First-principles data

1. W2AlC (Cm): HSEsol V/N 13 Å³/atom
2. Sn4SiGe3 (Cm), +0.5% uniaxial deformation along [001]: GFN1-xTB (tight binding) V/N 28 Å³/atom
3. Rb2SrPb2Se4 (C2/m): SevenNet-l3i5 (machine-learned potential) V/N 37 Å³/atom
4. D019 Fe3Sn, under biaxial strain of +2.4% in the (0001) plane: MACE-MPA-0 (machine-learned potential) V/N 15 Å³/atom [experimental value: unstrained Fe3Sn (P63/mmc): volume 13.98 Å³/atom (diffraction)]
5. VMoSb4 (Cm): TM V/N 20 Å³/atom
6. CdSc3N (Pm-3m): LDA V/N 17 Å³/atom
7. Lu3RhNi2 (P4/mmm): HSE06 (remark: doubtful: a missing or small moment may come from starting with too little spin, or none) V/N 18 Å³/atom
8. Zr2PSe2 (C2/m): rVV10 V/N 23 Å³/atom
9. In2Ga2Sb3As (P3m1): r2SCAN V/N 30 Å³/atom
10. CsIrSe2 (R-3m): r2SCAN V/N 26 Å³/atom
11. ZnZr3Ti2 (P4/mmm): WC V/N 19 Å³/atom
12. Zr2ZnN (R-3m): HSE06 V/N 16 Å³/atom
13. NaCl-type CdS, +0.5% uniaxial deformation along [111]: PBEsol V/N 20 Å³/atom [experimental value: unstrained CdS (F-43m): volume 24.81 Å³/atom (diffraction)]
14. CdScAu2Si2 (P-6m2): PET-OMAD-S (machine-learned potential) V/N 18 Å³/atom
15. Ta6C5 (C2/m), under biaxial strain of -2% in the (001) plane: BEEF-vdW V/N 12 Å³/atom
16. RuNiCuGa (F-43m): HISS V/N 12 Å³/atom